Task: estimate the DFT-r2SCAN result for Cs2GdInO4 (P21).
Answer: V/N 22.6 Å³/atom

Q: What does DFT-r2SCAN give for hexagonal TaBeN2 (P63mc)?
A: The V/N is 9.5 Å³/atom.

When ZrO2 (monoclinic, P21/c) is measured, the formation enthalpy is -1100.6 kJ/mol, or -3.8023 eV/atom (298 K).
Task: estimate the DFT-r2SCAN result for tetragonal ZrO2 (I4/mmm).
Answer: ΔHf -3.51 eV atom⁻¹

Experiment gives Ba3P14 (P21/c) a volume of 24.94 Å³/atom (diffraction).
Q: What does r2SCAN+rVV10 give for Ba3P14 (P-1)?
A: The V/N is 27.6 Å³/atom.

Task: estimate the r2SCAN+U+rVV10 result for monoclinic TiMnI4 (C2/m) (remark: the magnetic order is undecided).
Answer: magnetic moment per atom 0.00 μB per atom

Task: estimate the DFT-r2SCAN result for Sc3BC4 (C2/m) (no spin).
Answer: theoretical density 3.84 g/cm^3, cohesive energy of the solid 6.37 eV atom⁻¹ and N(EF) 0.19 per eV per atom

Q: What does r2SCAN+U+rVV10 give for monoclinic CrTlCl3 (C2/c)?
A: The theoretical density is 4.96 g/cm^3.

Task: estimate the DFT-r2SCAN result for Ta2ReIr5B (P4/nmm).
Answer: V/N 14.1 Å³/atom